First-principles data

## Sr$_{2}$AuPd$_{3}$Ga$_{4}$ in P-4m2
SCAN results
density of electronic states g(E) within roughly 0.2 eV on either side of the Fermi level: 0.495 states/eV per atom

## niobium(IV) fluoride (NbF$_{4}$) in I4/mmm, (001) biaxial strain, ε = +1%
HSE06+D3(BJ) results
theoretical band-gap energy: 0.0 eV

## CoCN2 in P63/mmc
OFR2 results
density of electronic states g(E) within roughly 0.4 eV on either side of the Fermi level: 0.357 states/eV per atom

## W$_{3}$Pt in Pm-3n
r²SCAN-L results
mean atomic volume: 16 Å3/atom

## Zn2InBi2 in I4/mmm
HSE06 results
heat of formation: 0.1 eV atom⁻¹

## RuPd3Ir2Si3 in Amm2, on the lattice of RuPd3Ni2Si3
PBEsol results
Debye temperature from elastic constants: 382.8 K

## LiAlPb$_{2}$O$_{6}$ in P-31m
r2SCAN results
mean atomic volume: 11 Å3/atom

## ZnV$_{2}$Se$_{4}$ in C2/m, (001) biaxial strain, ε = +1%
r2SCAN results
density of electronic states g(E) within roughly 0.2 eV on either side of the Fermi level: 0.429 states/eV per atom
energy difference ΔE with respect to the unstrained lattice: 1.626 meV/atom
half-trace of the in-plane stress tensor (compression negative): 1.428 GPa

## Rh2Pt5 in C2/m, +2% uniaxial strain along [100]
r2SCAN results
lattice parameter a: 8.902 Å
lattice parameter b: 3.868 Å
unit-cell edge length c: 6.150 Å
ρ: 18.73 g/cm^3
nearest-neighbor distance averaged over all atoms: 2.727 Å
minimum first-shell distance around Pt: 2.720 Å

## C22H12N2O2S in P-1, at 1 GPa
rVV10 results
remark: without LO-TO splitting
top zone-centre optical mode: 3186 cm-1

## TaSn3SSe7 in P3m1, -1% biaxial strain in the (0001) plane
LDA results
density of electronic states g(E) within roughly 0.4 eV on either side of the Fermi level: 0.220 states/eV per atom

## TaAu6Sb in P4/mmm, on the lattice of TaPd6Sb
r2SCAN results
bulk modulus B$_{0}$: 314 GPa

## Ta4Pt5Pd in P4/mmm, +3% uniaxial strain along [100]
EAM (force field) results
energy difference ΔE with respect to the unstrained lattice: 8.020 meV/atom
uniaxial stress σ (positive in tension): 4.712 GPa

## Pt3AgRh4 in P2/m
PET-OMat-S (machine-learned potential) results
mean atomic volume: 15 Å3/atom

## Mn$_{2}$FeNi$_{6}$ in C2/m
PBEsol+DMFT results
maximum PM-phase persistent d-shell moment: 3.452 μB
maximum equal-time d-shell moment: 3.630 μB

## stannic fluoride (SnF$_{4}$) in C2/c, at 1 GPa
mBJ results
remark: doubtful
hole effective mass (harmonic mean over directions): 4.195 m₀

## LaLiCdAs$_{2}$ in P3m1, (0001) biaxial strain, ε = -1.5%
HSE06 results
relative change in the (0001) interplanar spacing: 1.017 %

## Ir5Fe in Pm, at 4 GPa
PBEsol results
ρ: 20.79 g/cm^3
nearest-neighbor distance averaged over all atoms: 2.640 Å
mean Fe-site bond distance (CN = 12): 2.656 Å

## Ta$_{5}$Nb$_{4}$ in Fmmm, -2.25% [010] uniaxial strain, lateral dimensions fixed
HSE06 results
density of electronic states g(E) within roughly 0.2 eV on either side of the Fermi level: 1.041 states/eV per atom
energy difference ΔE with respect to the unstrained lattice: 8.717 meV/atom
uniaxial stress σ (positive in tension): -6.782 GPa

## CoAu$_{3}$Ni$_{3}$ in Imm2
HSE06 results
density of electronic states g(E) within roughly 0.2 eV on either side of the Fermi level: 0.228 states/eV per atom
spin polarisation near the Fermi level: -15.83 %
largest local magnetic moment (spin contribution): 2.264 μB

## La5As4Bi in I4/mmm
PBEsol results
mean atomic volume: 30 Å3/atom

## Co3AlCu2 in Amm2
PBEsol results
density of electronic states g(E) within roughly 0.2 eV on either side of the Fermi level: 1.069 states/eV per atom
spin polarisation near the Fermi level: -66.12 %
largest local magnetic moment (spin contribution): 1.393 μB

## Sc2PtCu2 in I4/mmm, -2.4% uniaxial strain along [110]
r²SCAN+SOC results
density of electronic states g(E) within roughly 0.2 eV on either side of the Fermi level: 0.362 states/eV per atom

## Cr$_{3}$MnSe$_{8}$ in R-3m, (0001) biaxial strain, ε = -3%
rev-vdW-DF2 results
lattice parameter a: 6.715 Å
unit-cell edge length c: 18.44 Å
ρ: 5.830 g/cm^3
nearest-neighbor distance averaged over all atoms: 2.457 Å
minimum first-shell distance around Se: 2.453 Å
longest Se bond length in the first coordination shell: 2.467 Å

## Sc$_{2}$V$_{3}$Cu in R-3m
PBEsol+DMFT results
theoretical band-gap energy: 0.0 eV

## Ru$_{2}$PO$_{5}$ in I4$_{1}$/amd, fixed Fe$_{2}$PO$_{5}$ cell
r2SCAN results
optical extinction coefficient at a wavelength of 589 nm: 0.599
index of refraction n for 193 nm light: 2.363
optical extinction coefficient at a wavelength of 193 nm: 0.730

## BaPtIrGa$_{2}$ in I-4m2
r2SCAN results
heat of formation: -0.7 eV atom⁻¹

## skippenite (Bi2Se2Te) in R-3m
HSE06+D3(BJ) results
theoretical band-gap energy: 1.1 eV
measured: Bi2Se2Te (alloy, R-3m): band gap = 0.25 eV (ARPES at 10-80 K)

## YbPd$_{2}$Pt in P4/mmm, (001) biaxial strain, ε = -0.8%
r²SCAN+D3(BJ)-ATM results
Fermi velocity averaged over the Fermi surface: 0.722 10⁵ m/s
energy difference ΔE with respect to the unstrained lattice: 1.411 meV/atom
half-trace of the in-plane stress tensor (compression negative): -1.545 GPa

## HfPtS$_{3}$Te in P3m1, +3% strain applied along the [0001] axis
HSE06 results
photon energy at which the absorption coefficient reaches 10 μm⁻¹: 1.762 eV
R at 589 nm: 40.38 %
index of refraction n for 589 nm light: 3.705
optical extinction coefficient at a wavelength of 589 nm: 1.649
index of refraction n for 193 nm light: 2.521
optical extinction coefficient at a wavelength of 193 nm: 1.919

## ordered Cd$_{0.2}$Zn$_{0.8}$Se$_{0.8}$Te$_{0.2}$ in R3m, (0001) biaxial strain, ε = -1%
HSE06 results
relative change in the (0001) interplanar spacing: 0.606 %

## germanium (Ge) in P4$_{3}$2$_{1}$2, (001) biaxial strain, ε = -0.5%
r2SCAN results
mean atomic volume: 21 Å3/atom
measured: unstrained Ge (P43212): volume = 20.45 Å³/atom (diffraction)